{"formula": "Na2MgCl4", "sg": "Pbam, #55", "xc": "SevenNet-l3i5 (machine-learned potential)", "volume [Å³ per atom]": 23.0}
{"formula": "orthorhombic Ca2Si", "sg": "Pnma, #62", "case": "neutral V(Ca) (3-fold site), 24-atom cell", "xc": "DFT (PBE)", "remark": "doubtful: the moment doesn't fit the electron count, so bands are partly filled on this k-mesh", "net spin moment of the cell [μB]": 0.894, "largest spin moment on one atom [μB]": 0.057}
{"formula": "ZrHf3O8", "sg": "Cmmm", "case": "(010) surface, 6.9 Å film", "xc": "DFT (PBE)", "surface energy [J/m²]": 0.77}
{"formula": "YAlSi", "sg": "Cmcm, #63", "case": "neutral Al(Y), 36-atom cell", "xc": "DFT (PBEsol)", "density of states within about 0.4 eV of the Fermi level [states/eV per atom]": 0.346}
{"formula": "ordered Sn0.5Si0.5O2", "sg": "C2221, #20", "xc": "SevenNet-l3i5+D3(BJ) (machine-learned potential)", "lowest optical phonon at the zone centre (negative if imaginary) [cm⁻¹]": 60.31}
{"formula": "LaBiS3", "sg": "P3m1", "case": "(11-20) surface, 6.9 Å film", "xc": "MACE-MPA-0 (machine-learned potential)", "surface energy [J/m²]": 0.26}
{"formula": "ordered Sr0.25Ca0.75", "sg": "Pm-3m, #221", "xc": "DFT (PBE)", "density of states within about 0.4 eV of the Fermi level [states/eV per atom]": 1.229, "energy of mixing from Sr and Ca in the Fm-3m structure [meV/atom]": 12.85}
{"formula": "antifluorite Li2Se", "case": "As(Se), 1 in 16", "xc": "r2SCAN meta-GGA", "calculated widest gap near the Fermi level [eV]": 2.856, "calculated gap between filled and empty levels [eV]": 0.000}
{"formula": "ordered CdS0.5Se0.5(11-20)", "sg": "R-3m, #166", "case": "4.0 Å film", "xc": "PW91", "ionization potential [eV]": 5.28}
{"formula": "TaRu2Al", "sg": "P4/mmm", "case": "Pt substituting for Ru, 1 in 16", "xc": "revPBE", "remark": "doubtful: it includes the strain energy of another functional's geometry", "substitution energy [eV]": 0.43}
{"formula": "HgZn4S3Se2", "sg": "Cm, #8", "case": "neutral Hg(Zn) (site 4 of 4), 30-atom cell, from the pure elements", "xc": "DFT (PBEsol)", "formation energy [eV]": 1.32}
{"formula": "TiNiAl4", "sg": "Amm2", "xc": "DFT (PBEsol)", "lattice constant a [Å]": 3.820, "lattice constant b [Å]": 3.923, "lattice constant c [Å]": 11.51}
{"formula": "Li4Ca4SbPAs2", "sg": "Fmm2, #42", "xc": "DFT (PBE)", "formation energy [eV per atom]": -0.86}
{"formula": "AlPS4", "sg": "I222, #23", "case": "I(S), 6.25% I", "xc": "rev-vdW-DF2", "lattice constant a [Å]": 5.580, "lattice constant b [Å]": 5.746, "lattice constant c [Å]": 9.485, "mean distance from the doped site to its 2 nearest neighbours [Å]": 2.794, "change in volume per atom [%]": 5.044}
{"formula": "Pb2SSe", "sg": "R3m", "case": "(11-20) surface, 8.4 Å film", "xc": "DFT-LDA", "electron affinity [eV]": 3.80}
{"formula": "ordered Cd0.5Hg0.5S(11-20)", "sg": "R3m, #160", "case": "4.2 Å film", "xc": "HSE06 hybrid DFT", "calculated band gap [eV]": 2.52}
{"formula": "LuAl3(0001)", "sg": "P63/mmc, #194", "case": "9.2 Å film", "xc": "r²SCAN+D4", "density of states within about 0.2 eV of the Fermi level [states/eV per atom]": 0.572}
{"formula": "Sc4COCl4", "case": "neutral Sc vacancy (next to 1 C, 3 Cl and 2 O) in a sheet, 20-atom cell, from the pure elements", "xc": "DFT (PBEsol)", "formation energy [eV]": 2.86}
{"formula": "YTeCl", "sg": "P63mc, #186", "xc": "HSE06@PBE", "calculated band gap [eV]": 2.49}
{"formula": "InGa2Al3P6", "sg": "Cm, #8", "xc": "PET-MAD-S 1.6 (machine-learned potential)", "formation energy [eV per atom]": -0.59}
{"formula": "LaMn2Si2(1 0 1)", "sg": "I4/mmm, #139", "case": "3.7 Å film", "xc": "PET-OMat-S (machine-learned potential)", "surface energy [J/m²]": 1.70}
{"formula": "4H-ZnS(10-10)", "case": "10.0 Å film", "xc": "Stillinger-Weber (force field)", "surface energy [J/m²]": 1.03}
{"formula": "Hf3ZrSe8", "sg": "P2/m", "case": "neutral Hf vacancy (site 1 of 3), 24-atom cell", "xc": "PBE+D3(BJ)", "remark": "doubtful: the moment doesn't fit the electron count, so bands are partly filled on this k-mesh", "net spin moment of the cell [μB]": 1.222, "largest spin moment on one atom [μB]": 0.123}
{"formula": "WVS3Se", "sg": "P3m1, #156", "case": "neutral v(S) (site 3 of 3), 24-atom cell", "xc": "PBE+D3(BJ)", "mean outward shift of the defect site's first shell of neighbours [Å]": 0.198, "largest shift of a host atom [Å]": 0.567}
{"formula": "HfMoN2", "sg": "P-6m2, #187", "xc": "DFT (PBEsol)", "lattice constant a [Å]": 2.927, "lattice constant c [Å]": 5.769, "density [g/cm³]": 11.73, "mean distance to the nearest neighbour [Å]": 2.189, "shortest distance between two atoms [Å]": 2.155}
{"formula": "ordered In0.75Ga0.25P", "sg": "Amm2, #38", "xc": "SCAN", "calculated widest gap near the Fermi level [eV]": 0.929, "calculated gap between filled and empty levels [eV]": 0.929, "experiment": "In0.75Ga0.25P (P63mc): band gap 1.6 eV (nanostructure, 10 K, photoluminescence assigned to band-to-band emission)"}
{"formula": "Cs2SnBr2I4", "sg": "I4/mmm", "case": "(101) surface, 20.5 Å film", "xc": "DFT (PBE)", "surface energy [J/m²]": 0.04}
{"formula": "CaF2-type NiSi2(1 1 1)", "case": "15.6 Å film", "xc": "DFT-LDA", "density of states within about 0.2 eV of the Fermi level [states/eV per atom]": 0.323}
{"formula": "clinopyroxene MgGeO3(0 0 1)", "case": "7.6 Å film", "xc": "DFT (PBE)", "electron affinity [eV]": 4.52}
{"formula": "LiRh2As(1 1 0)", "sg": "Fm-3m, #225", "case": "6.2 Å film", "xc": "DFT-LDA", "remark": "doubtful: it includes the strain energy of another functional's geometry", "surface energy [J/m²]": 1.39}
{"formula": "In2GaAlAs4", "sg": "Pmm2, #25", "case": "neutral V(Al), 32-atom cell, from the pure elements", "xc": "DFT-LDA", "remark": "doubtful: it includes the strain energy of another functional's geometry", "formation energy [eV]": 4.20}
{"formula": "TaTiC2", "sg": "P4/mmm", "case": "(110) surface, 8.8 Å film", "xc": "r2SCAN meta-GGA", "density of states within about 0.2 eV of the Fermi level [states/eV per atom]": 0.215}